Calculated properties

When the silver palladium bromide Ag2PdBr4 [No. 123] (on the lattice of K2PdBr4) is calculated with RPBE, the computed minimum direct energy gap is 0.930 eV. We ran PBE+D4 on Ga2PSb [No. 115] (+1.5% biaxial strain in the (001) plane) and found that its mean atomic volume is 25 Å³/atom. When NiCoPtAl3 intermetallic [No. 99] is calculated with vdW-DF2 (remark: doubtful: it includes the strain energy of another functional's geometry), the ΔEf is -0.7 eV/atom. We ran LDA on BaHfNi4Al6 intermetallic [No. 191] (-2.4% biaxial strain in the (0001) plane) and found that its computed band gap is 0.0 eV. When Sc2GaP3 [P-6m2] is calculated with PBE (remark: doubtful: it includes the strain energy of another functional's geometry), the ΔEf is -0.8 eV/atom. We ran PBE+D3(BJ) on Sb2Se2Te [No. 166] (-2% biaxial strain in the (0001) plane) and found that its lowest zone-centre optic mode frequency (negative when imaginary) is 58.10 cm⁻¹. When BiBr (bismuth monobromide) [No. 12] is calculated with r2SCAN+rVV10, the computed minimum direct energy gap is 0.944 eV. When Fe3Ag3Ga2 [Pmmm] is calculated with MACE-MPA-0 (machine-learned potential) (remark: without LO-TO splitting), the highest-frequency Γ mode without LO–TO splitting is 223 cm⁻¹. When C11b CuHf2 is calculated with PBEsol, the density of states N(E) averaged over approximately EF ± 0.2 eV is 0.504 states/eV per atom and the average vF is 3.793 10⁵ m/s. We ran RPBE on gallium-I (-1.2% biaxial strain in the (001) plane) and found that its density of states N(E) averaged over approximately EF ± 0.2 eV is 0.218 states/eV per atom, its E(ε) − E(0) is 0.775 meV per atom and its average in-plane stress (σxx + σyy)/2 (tensile > 0) is -0.992 GPa. When Sr2TiNbO6 [P4/mmm] (-2.4% biaxial strain in the (110) plane) is calculated with PBEsol, the a-axis length is 3.953 angstrom, the lattice parameter c is 7.726 angstrom, the ρ_calc is 5.671 g/cm^3, the ⟨dNN⟩ is 2.097 angstrom, the shortest Ti nearest-neighbour distance is 1.913 angstrom and the maximum distance from Ti to its first-shell neighbors is 1.977 angstrom. We ran PBEsol on Al2Ga2P2AsSb [Cm] (-1.5% biaxial strain in the (100) plane) and found that its computed minimum direct energy gap is 0.574 eV. Experiment gives SnO (P4/nmm) a refractive index of 2.78 (at 589 nm). When SnO (stannous oxide) [No. 31] is calculated with PBE+D3(BJ), the lowest zone-centre optic mode frequency (negative when imaginary) is 95.77 cm⁻¹, the average electronic part of the relative permittivity is 7.470 and the polarization-averaged long-wavelength refractive index is 2.733. When InNbO4 [Cmmm] is calculated with LDA, the ρ_calc is 6.265 g/cm^3, the ⟨dNN⟩ is 1.988 angstrom, the a-axis length is 6.704 angstrom, the lattice parameter b is 6.897 angstrom, the lattice parameter c is 3.115 angstrom and the ⟨d⟩ from the In site to its 6 NNs is 2.131 angstrom. We ran AM05+U on the manganese indium oxide MnIn2O4 [No. 227] and found that its largest local spin magnetic moment μ_spin is 4.590 μB. In the lab, CuO (monoclinic (tenorite), C2/c) shows a highest zone-centre phonon of 625 cm⁻¹ (powder, 300 K, Raman spectroscopy). We ran PET-MAD-S 1.6 (machine-learned potential) on CuO [Fm-3m] (remark: without LO-TO splitting) and found that its highest-frequency Γ mode without LO–TO splitting is 375 cm⁻¹. We ran SevenNet-l3i5 (machine-learned potential) on ScTaO4 (scandium tantalate) [No. 7] and found that its bulk modulus K is 118 GPa. In experiments on Sn (I41/amd), the volume is 27.05 Å³/atom (diffraction). When Sn (tin) [No. 194] is calculated with PBE, the mean atomic volume is 37 Å³/atom. When the cesium lead fluoride Cs2PbF6 [No. 225] (at 0.5 GPa) is calculated with PBE, the mean atomic volume is 23 Å³/atom. We ran PBE on GeSi3 [No. 156] (-1.6% uniaxial strain along [0001]) and found that its mean atomic volume is 21 Å³/atom. We ran r2SCAN on BeLu2P2S [P-6m2] and found that its CBM effective mass is 0.57 m₀. Experiment gives In6WO12 (R-3) a volume of 12.19 Å³/atom (diffraction). When In6WO12 [R-3] is calculated with SevenNet-l3i5+D3(BJ) (machine-learned potential), the mean atomic volume is 13 Å³/atom. When In7N2P3As2 [No. 8] (-1.5% biaxial strain in the (010) plane) is calculated with LDA, the computed band gap is 0.0 eV. When the barium manganese iron oxide Ba2MnFeO6 [No. 123] (-1.6% uniaxial strain along [100]) is calculated with PBEsol (remark: doubtful: differences from other cells or methods may come from unequal k-meshes, smearings or other settings), the largest local spin magnetic moment μ_spin is 2.797 μB.